DFT results

Q: What does r2SCAN meta-GGA give for Li3LaSb2 (P-3m1) (remark: without LO-TO splitting)?
A: The highest optical phonon frequency at Γ is 368 cm-1.

Q: What does r2SCAN+D3(BJ)-ATM give for CsGaGeSeS3 (P1) (remark: doubtful: it includes the strain energy of another functional's geometry)?
A: The formation energy is -0.83 eV per atom.

Q: What does mTASK give for IrSbP (P2_1/c) (remark: doubtful)?
A: The directional harmonic mean hole mass ⟨1/m_h*⟩⁻¹ is 0.321 mₑ.

Task: estimate the r2SCAN meta-GGA result for TaMo6 (R-3m) (+1% biaxial strain in the (0001) plane).
Answer: length of lattice vector a 4.527 angstrom, unit-cell edge length c 19.03 angstrom, mass density 11.16 g/cm^3, nearest-neighbor distance averaged over all atoms 2.696 angstrom, shortest center-to-vertex distance in the Ta coordination polyhedron 2.744 angstrom and d_max from Ta to its first coordination shell 2.775 angstrom

Task: estimate the r2SCAN meta-GGA result for Ag2MgSiO4 (I-42m).
Answer: electron band mass 0.37 mₑ

Q: What does r2SCAN+D3(BJ)-ATM give for Ti2NbN3 (Immm)?
A: The cell volume per atom is 9.8 Å³ per atom.

Task: estimate the HSE06 hybrid DFT result for cubic Ca2Ge (-0.75% biaxial strain in the (001) plane).
Answer: theoretical direct gap E_g,dir 1.028 eV

Q: What does r2SCAN meta-GGA give for RbCrF6 (R-3)?
A: The largest atomic spin magnetic moment is 0.906 Bohr magnetons.

Task: estimate the r2SCAN+D3(BJ) result for NbOIBr2 (C2).
Answer: average first-shell bond length around the I site 2.657 angstrom

Task: estimate the r2SCAN+rVV10 result for AlB2-type CrB2 (P6/mmm).
Answer: N(E) within ~0.4 eV of E_F 0.400 states/eV per atom, spin polarization around the Fermi energy 63.29 % and largest atomic spin magnetic moment 2.058 Bohr magnetons
Experimentally, CrB2 (P6/mmm) has an ordered moment of 0.5 μB (for Cr, in a cycloidal order, by neutron scattering, on a very thin sample).

Q: What does DFT (PBEsol) give for KSbF6 (Fm-3m)?
A: The static relative permittivity is 3.2.

Task: estimate the HSE06 hybrid DFT result for VGe (P2_13) (on the lattice of RuGe) (remark: without LO-TO splitting).
Answer: highest optical phonon frequency at Γ 340 cm-1

Q: What does DFT-LDA give for Ti2WCu (Fm-3m)?
A: The N(E) within ~0.2 eV of E_F is 0.753 states/eV per atom and the mean Fermi velocity ⟨v_F⟩ is 3.652 10⁵ m/s.

Task: estimate the SCAN result for GaAlB2N4 (Amm2) (-0.75% biaxial strain in the (001) plane).
Answer: theoretical VBM–CBM gap 3.62 eV

Task: estimate the PET-OMat-S (machine-learned potential) result for Sc4Ga3N7 (R3m).
Answer: minimum optical phonon frequency ω_min at the Γ point (imaginary modes negative) -110.2 cm-1

Task: estimate the HSE06 hybrid DFT result for NaAuTe (F-43m).
Answer: cell volume per atom 24.9 Å³ per atom
When NaAuTe (P63/mmc) is measured, the volume is 25.54 Å³/atom (diffraction).

Task: estimate the r2SCAN meta-GGA result for LaNi2Al3 (P6/mmm).
Answer: resistivity ρ at 300 K 25.9 μΩ·cm

Task: estimate the HISS+SOC result for BaHBrCl (Pm) (at 4 GPa).
Answer: theoretical direct gap E_g,dir 6.909 eV

Q: What does RS-DDH give for TiSi3C4 (R3m) (at 16 GPa)?
A: The theoretical VBM–CBM gap is 1.87 eV.

Q: What does DFT (PBEsol) give for Cs2RbTlCl4 (I4/mmm) (+2% uniaxial strain along [001])?
A: The minimum optical phonon frequency ω_min at the Γ point (imaginary modes negative) is -49.12 cm-1.

Q: What does WC give for BaSrAuSb (F-43m)?
A: The electron band mass is 0.15 mₑ.

Task: estimate the r2SCAN+rVV10 result for Cu2CaSnSSe3 (Cm).
Answer: cell volume per atom 24.4 Å³ per atom

Task: estimate the PET-OMat-S (machine-learned potential) result for YScAu2Ge2 (P3m1) (+1.6% biaxial strain in the (0001) plane).
Answer: strain energy per atom 6.413 meV atom⁻¹ and mean biaxial stress (tension positive) 3.127 GPa

Q: What does r2SCAN+D3(BJ) give for ordered Cd0.125Zn0.875Te (P3m1)?
A: The directional harmonic mean hole mass ⟨1/m_h*⟩⁻¹ is 0.382 mₑ.

Task: estimate the optB88-vdW result for HfTi2Ga (P4/mmm).
Answer: formation energy -0.27 eV per atom

Q: What does HSE06 hybrid DFT give for MgLa2 (Cmcm) (+1% biaxial strain in the (001) plane)?
A: The N(E) within ~0.2 eV of E_F is 1.002 states/eV per atom, the strain energy per atom is 1.606 meV atom⁻¹ and the mean biaxial stress (tension positive) is 0.648 GPa.

Task: estimate the rVV10 result for Hf2Sn3S4Se6 (P3m1).
Answer: minimum optical phonon frequency ω_min at the Γ point (imaginary modes negative) 12.03 cm-1

Q: What does MACE-MPA-0 (machine-learned potential) give for Sc4O (Pm-3m)?
A: The polycrystalline P-wave velocity is 6.273 km/s, the transverse sound velocity v_t of the polycrystalline aggregate is 3.628 km/s and the Θ_D (elastic) is 449.1 K.

Q: What does r2SCAN meta-GGA give for Ba2BN2I (R-3m) (remark: without LO-TO splitting)?
A: The highest optical phonon frequency at Γ is 1728 cm-1.

Q: What does r2SCAN+rVV10 give for Au2AgCuIn2 (P-4m2)?
A: The formation energy is -0.04 eV per atom.

Task: estimate the DFT (PBEsol) result for RbOsF6 (R-3m) (remark: doubtful).
Answer: directional harmonic mean hole mass ⟨1/m_h*⟩⁻¹ 7.299 mₑ

Q: What does r2SCAN meta-GGA give for two-layer pseudowollastonite (CaSiO3) (+1% biaxial strain in the (001) plane)?
A: The minimum optical phonon frequency ω_min at the Γ point (imaginary modes negative) is 69.16 cm-1, the ⟨ε_∞⟩ is 2.704 and the long-wavelength refractive index n_∞ averaged over polarisation directions is 1.644.
As measured, unstrained CaSiO3 (pseudowollastonite, C2/c) has a refractive index of 1.611 (at 589 nm).